First-principles data

Task: estimate the HSE06 result for MnSe₄TeZn₄ [I-4].
Answer: calculated bandgap energy 2.11 eV

Q: What does HISS give for Au₇Nb [Fm-3m]?
A: The calculated bandgap energy is 0.00 eV.

Q: What does HSE03 give for Heusler AlCu₂Ti?
A: The calculated bandgap energy is 0.00 eV.

Q: What does rVV10 give for Se₄TiW [P2/m] (at the lattice parameters of HfWSe₄)?
A: The calculated bandgap energy is 0.00 eV.

Task: estimate the SOGGA result for Al₃GaMn [Imma] (FM spin arrangement).
Answer: calculated bandgap energy 0.00 eV

Experimentally, BaBi2O6 (P-31m) at ambient pressure has an optical gap of 2.6 eV (diffuse reflectance).
Q: What does HSE06@PBE give for BaBi2O6 [P-31m] (at 7.5 GPa)?
A: The calculated bandgap energy is 2.94 eV.

Experiment gives BaO3Zr (perovskite, Pm-3m) a band gap of 5.0 eV (powder, optical spectroscopy).
Q: What does GLLB-SC give for BaO₃Zr [I4/mcm]?
A: The calculated bandgap energy is 6.21 eV.

Task: estimate the RS-DDH result for C₂₄H₁₈NPS [P-1] (at 1 GPa).
Answer: calculated bandgap energy 4.68 eV

Task: estimate the HSE06 result for Al₄As₃InP₂ [I-4m2].
Answer: calculated bandgap energy 1.94 eV

Q: What does CAM-B3LYP give for Cd₂HgSe₂Te [Cm]?
A: The calculated bandgap energy is 3.10 eV.

Q: What does HSE06+D3(BJ) give for SSb₈Se₅Te₆ [Cm] (under uniaxial strain of +1.5% in the [100] direction)?
A: The calculated bandgap energy is 0.69 eV.

Task: estimate the HSE06 result for Sr3Ca3As4N2 [P-62m].
Answer: calculated bandgap energy 0.80 eV